First-principles data

α-SnO (P4/nmm), started as P4/nmm | PBE+D3(BJ) | V/N: 17.5 Å³/atom [measured: volume = 17.48 Å³/atom (diffraction)]
InNb₆Si (Pm3̄) | MACE-MPA-0 (machine-learned potential) | V/N: 17.9 Å³/atom
HgCs₂S (Fm3̄m) | PET-OMAD-S+D3(BJ) (machine-learned potential) | V/N: 32.7 Å³/atom
Ga₂InBN₄ (P3m1) | GGA-PBE | V/N: 11.5 Å³/atom
GaTa (P4/mmm) | LDA | V/N: 15.7 Å³/atom
Ge₂BiGaTe₅ (R3m) | rev-vdW-DF2 | V/N: 29.5 Å³/atom
PtPdTe₂ (P3̄m1), under 3 GPa pressure | SevenNet-0 (machine-learned potential) | V/N: 21.8 Å³/atom
ordered InSe₀.₇₅S₀.₂₅ (P3m1), -0.5% [11̄00] uniaxial strain | PBE+D3(BJ) | V/N: 28.2 Å³/atom
Sn₂Cu₃Ag₃ (R3m) | GGA-PBE | V/N: 17.1 Å³/atom
Al₂PdTi (Fm3̄m), under 4.5 GPa pressure | CHGNet 0.3.0 (machine-learned potential) | V/N: 14.7 Å³/atom
NiTiSi₂ (P4/mmm), +3% (001) biaxial strain | GGA-PBEsol | V/N: 12.9 Å³/atom
In₂SnSe₄ (I4̄m2) | PET-OMat-S (machine-learned potential) | V/N: 27.5 Å³/atom
ordered Sn₀.₅Ge₀.₅O (P4/nmm), +3% (001) biaxial strain | rev-vdW-DF2 | V/N: 16.7 Å³/atom
In₃Y₂BN₆ (Cm) | GGA-PBE | V/N: 14.9 Å³/atom
WMn2Al (Fm-3m) | PET-OMat-S (machine-learned potential) | V/N: 12.9 Å³/atom
Ba2OsAlS6 (Fm-3m) | GGA-PBEsol | V/N: 20.9 Å³/atom
Mg2CaHgO4 (R3m), at 15 GPa | PBE+D3(BJ) | V/N: 10.7 Å³/atom
Cu₂MgO₃ (Cmc2₁) | GGA-PBE | V/N: 12.0 Å³/atom [measured: Cu2MgO3 (Pmmn): volume = 9.94 Å³/atom (diffraction)]
Co₃LaB₄O₁₂ (R32), +3% (0001) biaxial strain | LDA+U | V/N: 9.1 Å³/atom
indium suboxide (In₂O) (Pn3̄m) | PBE+D3(BJ) | V/N: 21.6 Å³/atom
Al₂Ru₃Nb (P3̄m1) | PET-OMat-S (machine-learned potential) | V/N: 14.4 Å³/atom
trigonal Se (P3221) | r2SCAN+D3(BJ) | V/N: 27.0 Å³/atom [measured: volume = 27.26 Å³/atom (diffraction)]
CoPdOS (R3m) | GGA-PBEsol | V/N: 12.5 Å³/atom
ordered Mg₀.₅Zn₀.₅O (P3m1), P3m1-ordered, unlike-pair fraction 33% | LDA | V/N: 11.5 Å³/atom